DFT results

orthorhombic TiAl2 (#65) by DFT-LDA (remark: doubtful: it includes the strain energy of another functional's geometry) => formation energy per atom -0.5 eV per atom
orthorhombic GaAl (#39) by PET-OMat-S (machine-learned potential) => formation energy per atom 0.1 eV per atom
Fe2CoCu (Pmmm) by revPBE (remark: doubtful: it includes the strain energy of another functional's geometry) => formation energy per atom 0.1 eV per atom
rhombohedral GeSb2SeTe3 (#160) by PET-OMAD-S (machine-learned potential) (remark: doubtful: it includes the strain energy of another functional's geometry) => formation energy per atom -0.1 eV per atom
orthorhombic FeTeSe (#31) by DFT (PBE) (remark: doubtful: it includes the strain energy of another functional's geometry) => formation energy per atom -0.2 eV per atom
rhombohedral Ga13C2 (#166) by DFT (PBEsol) => formation energy per atom 0.3 eV per atom
orthorhombic MoSeTe (#31) by PBE+D3(BJ) => formation energy per atom -0.4 eV per atom
tetragonal CaMoS2Cl (#119) by DFT-LDA => formation energy per atom -1.2 eV per atom
Ge3C (P63mc) by DFT (PBEsol) => formation energy per atom 0.6 eV per atom
LiMgN (P42/mmc) by PET-OMat-S+D3(BJ) (machine-learned potential) => formation energy per atom -0.8 eV per atom
monoclinic ZrTiV2Co4Si4 (#6) by r2SCAN meta-GGA (remark: doubtful: it includes the strain energy of another functional's geometry) => formation energy per atom -0.6 eV per atom
rhombohedral Hf8C5 (#166) by r2SCAN meta-GGA (remark: doubtful: it includes the strain energy of another functional's geometry) => formation energy per atom -0.9 eV per atom
Mo4Se7S (R3m), sheet, 1 layer by rev-vdW-DF2 (remark: doubtful: it includes the strain energy of another functional's geometry) => formation energy per atom -0.7 eV per atom
4Hb-TaSe2 (P63/mmc) by PBE+D3(BJ) => formation energy per atom -0.8 eV per atom
rhombohedral Pb2SeTe (#166) by MACE-MPA-0 (machine-learned potential) => formation energy per atom -0.5 eV per atom
monoclinic ZnHgB4C2Si2 (#6) by AM05 (remark: doubtful: it includes the strain energy of another functional's geometry) => formation energy per atom 0.4 eV per atom
ilmenite-type MgTiO3 by DFT-LDA (remark: doubtful: it includes the strain energy of another functional's geometry) => formation energy per atom -3.3 eV per atom; vs experiment: formation enthalpy = -1572 kJ/mol (powder, 298 K, quoted from thermochemical tables)
Pb7S6Se (C2/m) by PET-OMAD-S (machine-learned potential) => formation energy per atom -0.5 eV per atom
ScInN2 (P3m1) by DFT (PBE) => formation energy per atom -0.8 eV per atom
cubic Ca3CTe (#221) by revTPSS (remark: doubtful: it includes the strain energy of another functional's geometry) => formation energy per atom -0.6 eV per atom
rhombohedral NaMoO2 (#166) by DFT (PBEsol) => formation energy per atom -1.8 eV per atom
L12 Fe3Ni (#221) by rSCAN (remark: doubtful: it includes the strain energy of another functional's geometry) => formation energy per atom 0.0 eV per atom
monoclinic TaW6 (#12) by DFT (PBE) (remark: doubtful: it includes the strain energy of another functional's geometry) => formation energy per atom 0.0 eV per atom
tetragonal PtNiSi2 (#99) by DFT-LDA (remark: doubtful: it includes the strain energy of another functional's geometry) => formation energy per atom -0.6 eV per atom
GeSb2Te4 (R3m), sheet, 1 layer by PET-OMAD-S (machine-learned potential) (remark: doubtful: it includes the strain energy of another functional's geometry) => formation energy per atom -0.1 eV per atom
Sb4Te3Se3 (Cm) by DFT-LDA => formation energy per atom -0.2 eV per atom
rhombohedral Sn3Si4Ge (#146) by DFT (PBE) => formation energy per atom 0.3 eV per atom
cubic CaZn3F8 (#221) by DFT (PBEsol) => formation energy per atom -2.6 eV per atom
orthorhombic Ta3W5 (#47) by DFT-LDA => formation energy per atom -0.1 eV per atom
rhombohedral NaMoSO (#160) by DFT (PBEsol) => formation energy per atom -1.2 eV per atom
AlB2P2As (P3m1) by PET-OMAD-S (machine-learned potential) => formation energy per atom -0.1 eV per atom
monoclinic Cd2Mg8S8TeSe (#6) by DFT (PBEsol) => formation energy per atom -1.2 eV per atom